First-principles data

- YAg2In (space group I4/mmm): hybrid DFT (HSE06) V/N 21.2 Å3/atom; vs experiment: YAg2In (Fm-3m): volume = 20.66 Å³/atom (diffraction)
- vanadium tetraphosphide (space group C2/c, No. 15), biaxial ε<sub>∥</sub> = -2.4%, (100) plane: DFT (PBEsol) V/N 14.8 Å3/atom
- CuTaN2 (space group I41/amd): PET-MAD-S 1.6 (machine-learned potential) V/N 10.8 Å3/atom; vs experiment: CuTaN2 (R-3m): volume = 12.38 Å³/atom (293 K, diffraction)
- CaCuAl (space group P4/nmm, No. 129): DFT (PBEsol) V/N 20.2 Å3/atom
- TiRhCu (space group C2/c, No. 15), biaxial ε<sub>∥</sub> = +1.5%, (010) plane: BLYP V/N 15.1 Å3/atom
- RhCo<sub>2</sub>Al<sub>3</sub> (space group P4/mmm, No. 123): hybrid DFT (HSE06) (remark: doubtful) V/N 12.0 Å3/atom
- magnesium ditantalate (space group P4<sub>2</sub>/mnm, No. 136), biaxial ε<sub>∥</sub> = -3%, (001) plane: DFT (r2SCAN) V/N 10.9 Å3/atom; vs experiment: unstrained MgTa2O6 (P42/mnm): volume = 11.38 Å³/atom (diffraction)
- ZrSnSSe<sub>3</sub> (space group Cm, No. 8): optB88-vdW V/N 25.9 Å3/atom
- Ag3NbS4 (space group P-43m): DFT (r2SCAN) V/N 27.7 Å3/atom
- InAl<sub>2</sub>Ga<sub>3</sub>N<sub>6</sub> (space group P1, No. 1): PET-OMAD-S (machine-learned potential) V/N 11.7 Å3/atom
- Ag<sub>2</sub>In (space group Immm, No. 71): DFT (PBEsol) V/N 18.4 Å3/atom
- TiMoN (space group Pmn2<sub>1</sub>, No. 31): r2SCAN+SOC V/N 12.0 Å3/atom